## Cu2SeTe (I-42d)
PET-MAD-S 1.6 (machine-learned potential) results
bulk modulus: 72 GPa

## CoNiSn4 (R-3m), (11-20)-oriented surface, 6.5 Å film
PET-OMat-S (machine-learned potential) results
surface energy: 0.71 J/m²

## chalcopyrite-type ZnGeP2
evGW0@r2SCAN results
calculated widest gap near the Fermi level: 1.982 eV
calculated gap between filled and empty levels: 1.982 eV
experiment: band gap = 2.0 eV (single crystal, absorption edge and electroreflectance)

## Ta3Au (P4/mmm), (110)-oriented surface, 9.5 Å film
r²SCAN results
surface energy: 2.24 J/m²

## Ti2TaNi2Al5 (P4/mbm), (101) surface, 7.1 Å film
vdW-DF2 results
work function: 4.34 eV

## Ba6Zn2HgIn3 (Immm)
MACE-MPA-0 (machine-learned potential) results
shear modulus (Hill average): 16.81 GPa
Young's modulus (Hill average): 41.45 GPa
highest zone-centre vibration of the computed cell: 86.19 cm⁻¹
energy of mixing from Ba2ZnIn and Ba2HgIn in the Fm-3m structure: 0.907 meV/atom
Poisson's ratio (Hill average): 0.233
longitudinal speed of sound in a polycrystal: 2.945 km/s

## RbBeF3 (P212121), (001)-oriented surface, 12.5 Å film
HSE06 results
mean distance to the nearest neighbour: 1.784 Å
distance between the film's outermost nuclei: 10.24 Å
shortest distance between two atoms: 1.500 Å

## LaPd4Se2 (P42/mnm), S-for-Se substitution (S(Se)), 1 in 8
PET-MAD-S 1.6 (machine-learned potential) results
substitution energy: -0.06 eV

## Zn2Al7 (P-31m), (10-10) surface, 4.2 Å film
r²SCAN results
density of states within about 0.2 eV of the Fermi level: 0.395 states/eV per atom

## Al5As3PSb (Cm)
r²SCAN results
volume: 23.6 Å³ per atom

## NiSnO3 (R-3)
r²SCAN results
largest spin moment on one atom: 1.679 μB

## pyrite-type PbO2, Te-for-Pb substitution (Te(Pb)), 1 in 8
r²SCAN results
lattice constant a: 5.386 Å
mean distance from the doped site to its 6 nearest neighbours: 1.964 Å
change in volume per atom: 0.987 %

## Cs2SrMnBr6 (P-3m1), (10-10)-oriented surface, 13.3 Å film
WC results
ionization potential: 4.89 eV

## Zr2Ru3PdSi3 (Amm2), (110)-oriented surface, 3.5 Å film
WC results
remark: doubtful
density of states within about 0.2 eV of the Fermi level: 0.733 states/eV per atom

## Hf2CuGe (P21/m), (010) surface, 3.7 Å film
HSE06 results
remark: doubtful: it includes the strain energy of another functional's geometry
surface energy: 2.02 J/m²

## BaTlAs (P3m1), (11-20)-oriented surface, 6.9 Å film
r²SCAN results
surface energy: 0.48 J/m²